Simulation summary

Gd4O4SeS (C2/m) by RS-DDH -> calculated bandgap energy 3.69 eV
cubic Ag3SO4F (#215), [110] axis strained uniaxially by -2% by DFT (LDA) -> calculated bandgap energy 0.38 eV
monoclinic Cu2ThSr2S5 (#12) by DFT-PBEsol -> calculated bandgap energy 0.75 eV
BaAl2Te2Se2 (Pnc2) by DFT (LDA) -> calculated bandgap energy 2.15 eV
orthorhombic InHg2KSe4 (#23), applied [100]–[010] shear of +3% by rMGGAC (remark: doubtful: the run may have ended in a false, metastable or unconverged electronic or spin state) -> calculated bandgap energy 2.19 eV
cubic cesium platinide (#225) by DFT (r2SCAN) -> calculated bandgap energy 1.57 eV
orthorhombic AgCuFr2O4 (#38), [100] axis strained uniaxially by +3% by DFT (r2SCAN) -> calculated bandgap energy 1.27 eV
SrSi2 (P63mc), on the lattice of BaSi2 by DFT-PBEsol -> calculated bandgap energy 0.00 eV; vs observed: unstrained SrSi2 (P4332): band gap 0.04 eV (polycrystal, electrical transport)
trigonal Be5MgS2Te4 (#156), [0001] axis strained uniaxially by +1.5% by r²SCAN+SOC -> calculated bandgap energy 0.80 eV
trigonal Sn6SSe4Te (#156), cell parameters taken from Ge6SSe4Te by hybrid DFT (HSE06) -> calculated bandgap energy 0.00 eV
tetragonal In2SbTe (#123), cell parameters taken from Sc2SbTe by hybrid DFT (HSE06) -> calculated bandgap energy 0.00 eV
ScHfZnCd (P4mm) by HISS -> calculated bandgap energy 0.00 eV